DFT results

## 1T-TaS2 (P-3m1)
vdW-DF-C09 results
remark: without LO-TO splitting
highest zone-center phonon frequency: 375 cm⁻¹
measured: TaS2 (2H, P63/mmc): highest zone-centre phonon 404 cm⁻¹ (single crystal, 300 K, Raman spectroscopy)

## Al2SeS (P-6m2, No. 187)
PBE+D4 results
remark: without LO-TO splitting
highest zone-center phonon frequency: 488 cm⁻¹

## NbRu2Ag (Fm-3m, No. 225)
SevenNet-l3i5 (machine-learned potential) results
remark: without LO-TO splitting
highest zone-center phonon frequency: 211 cm⁻¹

## HgZnS2 (P3m1, No. 156)
PBEsol results
remark: without LO-TO splitting
highest zone-center phonon frequency: 326 cm⁻¹

## 1H-CaAlSi, +1.5% biaxial strain in the (0001) plane, other dimensions held
MACE-MPA-0 (machine-learned potential) results
remark: without LO-TO splitting
highest zone-center phonon frequency: 399 cm⁻¹

## Hf6WGa2 (P-62m, No. 189)
PET-OMat-S (machine-learned potential) results
remark: without LO-TO splitting
highest zone-center phonon frequency: 192 cm⁻¹

## rocksalt cesium chloride
PBE results
remark: without LO-TO splitting
highest zone-center phonon frequency: 86 cm⁻¹
measured: CsCl (Pm-3m): highest zone-centre phonon 101 cm⁻¹ (film, far-infrared transmission)

## Ga2SeS (R3m)
PBE+D3(BJ) results
remark: without LO-TO splitting
highest zone-center phonon frequency: 340 cm⁻¹
measured: GaSe0.5S0.5 (alloy, layered hexagonal, P63/mmc): highest zone-centre phonon 340 cm⁻¹ (Raman spectroscopy)

## Ca2TiSnO6 (P4/mmm)
PBE results
remark: without LO-TO splitting
highest zone-center phonon frequency: 814 cm⁻¹

## zincblende aluminum nitride, +2% biaxial strain in the (111) plane, other dimensions held
MACE-MPA-0+D3(BJ) (machine-learned potential) results
remark: without LO-TO splitting
highest zone-center phonon frequency: 608 cm⁻¹
measured: AlN (F-43m): highest zone-centre phonon 646 cm⁻¹ (film, infrared spectroscopic ellipsometry)

## hexagonal lanthanum oxysulfide
PET-OMat-S (machine-learned potential) results
remark: without LO-TO splitting
highest zone-center phonon frequency: 395 cm⁻¹

## Al3InN4 (Pm-3m)
PET-OMat-S (machine-learned potential) results
remark: without LO-TO splitting
highest zone-center phonon frequency: 728 cm⁻¹

## fluorite-type cobalt disilicide, -3% uniaxial strain along [111]
GFN1-xTB (tight binding) results
remark: without LO-TO splitting
highest zone-center phonon frequency: 355 cm⁻¹

## Ga4As3P (P-43m, No. 215)
PBE results
remark: without LO-TO splitting
highest zone-center phonon frequency: 323 cm⁻¹

## gray antimony (Sb), +1.5% uniaxial strain along [0001], other dimensions held
PET-OMat-S (machine-learned potential) results
remark: without LO-TO splitting
highest zone-center phonon frequency: 149 cm⁻¹
measured: unstrained Sb (R-3m): highest zone-centre phonon 150.8 cm⁻¹ (single crystal, 290 K, femtosecond pump-probe reflectivity)

## trigonal rubidium hexafluorogermanate
PBE results
remark: without LO-TO splitting
highest zone-center phonon frequency: 553 cm⁻¹